{"formula": "ordered Ga2Te2.5S0.5", "sg": "P1", "xc": "PET-OMAD-S (machine-learned potential)", "shear modulus (Hill average) [GPa]": 19.31, "Young's modulus (Hill average) [GPa]": 46.64, "highest zone-centre vibration of the computed cell [cm⁻¹]": 286.9, "energy of mixing from Ga2S3 and Ga2Te3 in the Cc structure [meV/atom]": 21.95, "Poisson's ratio (Hill average)": 0.207, "longitudinal speed of sound in a polycrystal [km/s]": 3.114}
{"formula": "InGaAl2O6", "sg": "R3", "xc": "PBEsol", "shear modulus (Hill average) [GPa]": 97.81, "Young's modulus (Hill average) [GPa]": 248.3, "elastic constant C11 [GPa]": 387.4, "elastic constant C12 [GPa]": 143.7, "elastic constant C13 [GPa]": 76.75, "elastic constant C33 [GPa]": 281.8}
{"formula": "Zn2GeSiN4", "sg": "Pc", "xc": "PET-MAD-S 1.6 (machine-learned potential)", "shear modulus (Hill average) [GPa]": 112.0, "Young's modulus (Hill average) [GPa]": 281.0}
{"formula": "Sn2PbGe8Si3", "sg": "Cm", "xc": "PET-OMat-S (machine-learned potential)", "shear modulus (Hill average) [GPa]": 33.21, "Young's modulus (Hill average) [GPa]": 82.02, "highest zone-centre vibration of the computed cell [cm⁻¹]": 426.8, "energy of mixing from Sn3Ge8Si3 and Pb3Ge8Si3 in the Cm structure [meV/atom]": 0.953}
{"formula": "Bi2SbAsSe3Te3", "sg": "Pm", "xc": "PET-OMAD-S+D3(BJ) (machine-learned potential)", "shear modulus (Hill average) [GPa]": 22.65, "Young's modulus (Hill average) [GPa]": 59.09, "highest zone-centre vibration of the computed cell [cm⁻¹]": 179.9, "energy of mixing from Bi2Sb2Se3Te3 and Bi2As2Se3Te3 in the Pm structure [meV/atom]": -7.750}
{"formula": "Hf3NbN4", "sg": "C2/m", "xc": "PET-OMAD-S (machine-learned potential)", "shear modulus (Hill average) [GPa]": 151.5, "Young's modulus (Hill average) [GPa]": 380.4, "Poisson's ratio (Hill average)": 0.256, "longitudinal speed of sound in a polycrystal [km/s]": 6.024, "transverse speed of sound in a polycrystal [km/s]": 3.452, "elastic Debye temperature [K]": 510.7}
{"formula": "β-Sn3N4", "sg": "P63/m", "xc": "PBEsol", "shear modulus (Hill average) [GPa]": 32.12, "Young's modulus (Hill average) [GPa]": 88.04, "elastic constant C11 [GPa]": 142.8, "elastic constant C12 [GPa]": 106.2, "elastic constant C13 [GPa]": 69.82, "elastic constant C33 [GPa]": 256.6, "lab value": "Sn3N4 (γ, spinel, Fd-3m): shear modulus = 64 GPa (nanoindentation)"}
{"formula": "LiGaSSe", "sg": "Pmn21", "xc": "PET-OMat-S (machine-learned potential)", "remark": "doubtful: the cell is unstable against strain in DFT", "shear modulus (Hill average) [GPa]": 16.21, "Young's modulus (Hill average) [GPa]": 42.12}
{"formula": "ordered Sb2Se1.5Te1.5", "sg": "C2/m", "xc": "PET-OMAD-S (machine-learned potential)", "shear modulus (Hill average) [GPa]": 16.51, "Young's modulus (Hill average) [GPa]": 42.25, "Poisson's ratio (Hill average)": 0.280, "longitudinal speed of sound in a polycrystal [km/s]": 2.931, "transverse speed of sound in a polycrystal [km/s]": 1.621, "elastic Debye temperature [K]": 174.5}
{"formula": "Ni2Cu3Ag", "sg": "Amm2", "xc": "MACE-MPA-0 (machine-learned potential)", "shear modulus (Hill average) [GPa]": 54.77, "Young's modulus (Hill average) [GPa]": 145.1, "highest zone-centre vibration of the computed cell [cm⁻¹]": 232.1, "energy of mixing from NiCu2 and NiAg2 in the I4/mmm structure [meV/atom]": 41.27, "Poisson's ratio (Hill average)": 0.325, "longitudinal speed of sound in a polycrystal [km/s]": 4.807}
{"formula": "FeCo2Pt", "sg": "Pmmm", "xc": "EAM (force field)", "shear modulus (Hill average) [GPa]": 47.57, "Young's modulus (Hill average) [GPa]": 131.1, "Poisson's ratio (Hill average)": 0.378, "longitudinal speed of sound in a polycrystal [km/s]": 4.325, "transverse speed of sound in a polycrystal [km/s]": 1.916, "elastic Debye temperature [K]": 282.6}
{"formula": "NbMo2", "sg": "Fmmm", "xc": "SevenNet-0 (machine-learned potential)", "shear modulus (Hill average) [GPa]": 31.16, "Young's modulus (Hill average) [GPa]": 89.18, "Poisson's ratio (Hill average)": 0.431, "longitudinal speed of sound in a polycrystal [km/s]": 5.223, "transverse speed of sound in a polycrystal [km/s]": 1.817, "elastic Debye temperature [K]": 240.6}
{"formula": "ordered Sn0.5Si0.5O2", "sg": "C2", "xc": "SevenNet-l3i5 (machine-learned potential)", "shear modulus (Hill average) [GPa]": 15.51, "Young's modulus (Hill average) [GPa]": 38.37, "Poisson's ratio (Hill average)": 0.237, "longitudinal speed of sound in a polycrystal [km/s]": 3.780, "transverse speed of sound in a polycrystal [km/s]": 2.219, "elastic Debye temperature [K]": 276.8}
{"formula": "Sr2HfTiO6", "sg": "Fm-3m", "xc": "PBE", "shear modulus (Hill average) [GPa]": 98.51, "Young's modulus (Hill average) [GPa]": 246.8, "Poisson's ratio (Hill average)": 0.253, "longitudinal speed of sound in a polycrystal [km/s]": 6.911, "transverse speed of sound in a polycrystal [km/s]": 3.976, "elastic Debye temperature [K]": 555.4}
{"formula": "YNbO4", "sg": "P21", "xc": "MACE-MPA-0 (machine-learned potential)", "shear modulus (Hill average) [GPa]": 63.21, "Young's modulus (Hill average) [GPa]": 163.0}
{"formula": "CoNi2RuSi8", "sg": "P4/mmm", "xc": "PET-OMat-S (machine-learned potential)", "shear modulus (Hill average) [GPa]": 48.51, "Young's modulus (Hill average) [GPa]": 132.1, "highest zone-centre vibration of the computed cell [cm⁻¹]": 410.6, "energy of mixing from Ni3RuSi8 and Co3RuSi8 in the Pm-3m structure [meV/atom]": -9.826, "Poisson's ratio (Hill average)": 0.361}
{"formula": "ScGaAl2O6", "sg": "R3", "xc": "SevenNet-l3i5 (machine-learned potential)", "shear modulus (Hill average) [GPa]": 95.11, "Young's modulus (Hill average) [GPa]": 246.2, "elastic constant C11 [GPa]": 359.9, "elastic constant C12 [GPa]": 157.5, "elastic constant C13 [GPa]": 111.2, "elastic constant C33 [GPa]": 324.0}
{"formula": "L12 NiPd3", "xc": "PET-OMat-S (machine-learned potential)", "shear modulus (Hill average) [GPa]": 54.14, "Young's modulus (Hill average) [GPa]": 145.8, "highest zone-centre vibration of the computed cell [cm⁻¹]": 221.9, "energy of mixing from Ni and Pd in the Fm-3m structure [meV/atom]": 17.51, "Poisson's ratio (Hill average)": 0.347, "longitudinal speed of sound in a polycrystal [km/s]": 4.581}
{"formula": "ordered In0.8Al0.2Sb", "sg": "R3m", "xc": "PBEsol", "shear modulus (Hill average) [GPa]": 21.26, "Young's modulus (Hill average) [GPa]": 55.02, "elastic constant C11 [GPa]": 76.00, "elastic constant C12 [GPa]": 31.84, "elastic constant C13 [GPa]": 25.35, "elastic constant C33 [GPa]": 83.48}
{"formula": "ordered Ta0.5Nb0.5N", "sg": "P-6m2", "xc": "SevenNet-0 (machine-learned potential)", "shear modulus (Hill average) [GPa]": 152.1, "Young's modulus (Hill average) [GPa]": 395.0, "elastic constant C11 [GPa]": 477.0, "elastic constant C12 [GPa]": 211.0, "elastic constant C13 [GPa]": 216.6, "elastic constant C33 [GPa]": 767.0}
{"formula": "ordered In0.75Ga0.25N", "sg": "Pm", "xc": "PET-MAD-S 1.6 (machine-learned potential)", "shear modulus (Hill average) [GPa]": 64.29, "Young's modulus (Hill average) [GPa]": 168.6, "Poisson's ratio (Hill average)": 0.311, "Vickers hardness (empirical estimate) [GPa]": 9.707, "longitudinal speed of sound in a polycrystal [km/s]": 5.892, "transverse speed of sound in a polycrystal [km/s]": 3.084}
{"formula": "TaW6", "sg": "C2/m", "xc": "SevenNet-0 (machine-learned potential)", "shear modulus (Hill average) [GPa]": 35.90, "Young's modulus (Hill average) [GPa]": 103.4, "Poisson's ratio (Hill average)": 0.440, "longitudinal speed of sound in a polycrystal [km/s]": 4.244, "transverse speed of sound in a polycrystal [km/s]": 1.392, "elastic Debye temperature [K]": 185.5}
{"formula": "Lu4IrCuZn2", "sg": "R-3m", "xc": "PBEsol", "shear modulus (Hill average) [GPa]": 45.66, "Young's modulus (Hill average) [GPa]": 118.1, "elastic constant C11 [GPa]": 162.4, "elastic constant C12 [GPa]": 66.26, "elastic constant C13 [GPa]": 56.32, "elastic constant C33 [GPa]": 174.9}
{"formula": "InGaPAs", "sg": "Pmm2", "xc": "PET-OMAD-S+D3(BJ) (machine-learned potential)", "shear modulus (Hill average) [GPa]": 31.88, "Young's modulus (Hill average) [GPa]": 82.92, "Poisson's ratio (Hill average)": 0.301, "longitudinal speed of sound in a polycrystal [km/s]": 4.647, "transverse speed of sound in a polycrystal [km/s]": 2.481, "elastic Debye temperature [K]": 289.0}
{"formula": "B4SbAs3", "sg": "P-43m", "xc": "PBEsol", "shear modulus (Hill average) [GPa]": 113.5, "Young's modulus (Hill average) [GPa]": 263.3, "energy of mixing from BSb and BAs in the F-43m structure [meV/atom]": 48.17, "Poisson's ratio (Hill average)": 0.161, "Vickers hardness (empirical estimate) [GPa]": 17.13, "longitudinal speed of sound in a polycrystal [km/s]": 7.131}
{"formula": "Hg2ZnTe3", "sg": "Cc", "xc": "Stillinger-Weber (force field)", "shear modulus (Hill average) [GPa]": 16.07, "Young's modulus (Hill average) [GPa]": 43.13, "highest zone-centre vibration of the computed cell [cm⁻¹]": 259.5, "Poisson's ratio (Hill average)": 0.342, "longitudinal speed of sound in a polycrystal [km/s]": 3.011, "transverse speed of sound in a polycrystal [km/s]": 1.475}
{"formula": "zincblende HgSe", "xc": "PBEsol", "remark": "doubtful", "shear modulus (Hill average) [GPa]": 11.90, "Young's modulus (Hill average) [GPa]": 33.15, "elastic constant C11 [GPa]": 58.71, "elastic constant C12 [GPa]": 47.80, "elastic constant C44 [GPa]": 19.92, "Poisson's ratio (Hill average)": 0.393, "lab value": "shear modulus = 14.8 GPa (isotropic average of measured elastic constants), C11 = 69 GPa (0 K, 10 MHz ultrasonic pulse-echo), C12 = 46.4 GPa (ultrasonic), C44 = 22 GPa (single crystal, 298 K), Poisson's ratio = 0.361 (isotropic average of measured elastic constants)"}
{"formula": "In3Ga2P2As3", "sg": "R3m", "xc": "MACE-MPA-0+D3(BJ) (machine-learned potential)", "shear modulus (Hill average) [GPa]": 25.38, "Young's modulus (Hill average) [GPa]": 67.26, "elastic constant C11 [GPa]": 105.4, "elastic constant C12 [GPa]": 46.77, "elastic constant C13 [GPa]": 38.09, "elastic constant C33 [GPa]": 120.2}
{"formula": "Sn2Ge3Si7", "sg": "Cm", "xc": "SevenNet-l3i5 (machine-learned potential)", "shear modulus (Hill average) [GPa]": 32.70, "Young's modulus (Hill average) [GPa]": 83.76}
{"formula": "Se", "sg": "C2", "xc": "vdW-DF-cx", "shear modulus (Hill average) [GPa]": 23.83, "Young's modulus (Hill average) [GPa]": 59.41, "Poisson's ratio (Hill average)": 0.246, "longitudinal speed of sound in a polycrystal [km/s]": 3.619, "transverse speed of sound in a polycrystal [km/s]": 2.100, "elastic Debye temperature [K]": 239.6, "lab value": "Se (amorphous): Young's modulus = 10 GPa, Poisson's ratio = 0.33, longitudinal speed of sound = 1.84 km/s (290 K), transverse speed of sound = 0.96 km/s (290 K); Se (hexagonal, P3121): shear modulus = 9.2 GPa (300 K, Voigt-Reuss-Hill average of measured single-crystal constants), Debye temperature = 150 K (determined at low temperature)"}
{"formula": "cubic Ag2O", "sg": "Pn-3m", "xc": "PBE", "remark": "doubtful", "shear modulus (Hill average) [GPa]": 1.02, "Young's modulus (Hill average) [GPa]": 3.06, "elastic constant C11 [GPa]": 72.48, "elastic constant C12 [GPa]": 69.18, "elastic constant C44 [GPa]": 0.74, "Poisson's ratio (Hill average)": 0.493}
{"formula": "ferroelectric LiTaO3", "sg": "R3c", "xc": "MACE-MPA-0+D3(BJ) (machine-learned potential)", "shear modulus (Hill average) [GPa]": 89.64, "Young's modulus (Hill average) [GPa]": 218.1, "elastic constant C11 [GPa]": 234.8, "elastic constant C12 [GPa]": 54.32, "elastic constant C13 [GPa]": 81.78, "elastic constant C33 [GPa]": 252.0, "lab value": "shear modulus = 92.02 GPa (trigonal, 298 K, Hill average of single-crystal elastic constants), Young's modulus = 200 GPa (approximate value), C11 = 237.8 GPa (trigonal, single crystal, 293 K, ultrasonic), C12 = 47 GPa (single crystal, 298 K, constant field), C13 = 80 GPa (trigonal, single crystal, 293 K, ultrasonic), C33 = 279.8 GPa (trigonal, single crystal)"}